Compound; Symmetry; Case; expt.; Method; Remark; Highest optical phonon frequency at Γ [cm-1]
MgAl2O4; Imma; +1.2% biaxial strain in the (010) plane; unstrained MgAl2O4 (cubic spinel, Fd-3m): highest zone-centre phonon 768 cm⁻¹ (single crystal, confocal Raman); GGA-PBE; without LO-TO splitting; 723